Calculated properties

Task: estimate the PBE+D3(BJ) result for Cd7ZnSe8 [P3m1].
Answer: m$_{h}$* (harmonic average over directions) 0.196 m0

Q: What does r2SCAN meta-GGA give for Y$_{2}$MgO$_{4}$ [I4/mmm]?
A: The mass density is 5.305 g/cm³, the average nearest-neighbour interatomic distance is 2.030 Å, the a-axis length is 3.762 Å, the unit-cell edge length c is 11.77 Å and the average distance from the Y site to its 9 nearest neighbors is 2.543 Å.

Q: What does DFT (PBE) give for Al$_{7}$As$_{4}$Sb$_{3}$ [R3m] (under biaxial strain of -0.5% in the (0001) plane)?
A: The V/N is 26.1 Å³/atom.

Q: What does SevenNet-l3i5+D3(BJ) (machine-learned potential) give for ordered Sc$_{0.8}$Al$_{0.2}$N [I4/mmm]?
A: The modulus of rigidity (Hill average) is 149.1 GPa, the E$_{VRH}$ is 364.7 GPa, the elastic tensor component C$_{11}$ is 421.2 GPa, the elastic tensor component C$_{12}$ is 118.5 GPa, the elastic tensor component C$_{13}$ is 121.1 GPa and the elastic tensor component C$_{33}$ is 413.9 GPa.

Task: estimate the DFT (PBE) result for hcp Cu.
Answer: density of electronic states g(E) within roughly 0.2 eV on either side of the Fermi level 0.329 states/eV per atom and mean Fermi speed 9.771 10⁵ m/s

Q: What does DFT (PBEsol) give for Ni [Fm-3m]?
A: The V/N is 10.4 Å³/atom.
Measurements on Ni (Fm-3m) find a volume of 10.94 Å³/atom (293 K, diffraction).

Task: estimate the MACE-MPA-0+D3(BJ) (machine-learned potential) result for Zn$_{2}$MgO$_{3}$ [Cm] (Cm configuration, 39% heteroatomic pairs).
Answer: V/N 12.1 Å³/atom

Task: estimate the DFT (PBEsol) result for Sr$_{3}$Ge$_{2}$As$_{4}$ [P2$_{1}$/c] (+2% biaxial (001) strain at constant perpendicular cell length).
Answer: E$_{strain}$ 6.305 meV/atom and average in-plane stress (σ$_{xx}$ + σ$_{yy}$)/2 (tensile > 0) 1.861 GPa

Task: estimate the DFT (PBE) result for HgSiN2 [P3m1] (remark: without LO-TO splitting).
Answer: ω$_{max}$(Γ) 1021 cm-1

Task: estimate the DFT (PBEsol) result for Pb2SeTe [R-3m] (+1% biaxial strain in the (0001) plane).
Answer: a-axis length 4.480 Å, unit-cell edge length c 21.47 Å, mass density 8.288 g/cm³, average nearest-neighbour interatomic distance 3.112 Å, shortest center-to-vertex distance in the Pb coordination polyhedron 3.078 Å and largest Pb–ligand distance in the first coordination shell 3.216 Å

Q: What does PW91 give for half-Heusler NiTiGe?
A: The V/N is 15.2 Å³/atom.

Q: What does DFT (PBE) give for MnPt3 [Pm-3m] (on the lattice of MnNi3) (remark: doubtful)?
A: The mean Fermi speed is 4.342 10⁵ m/s.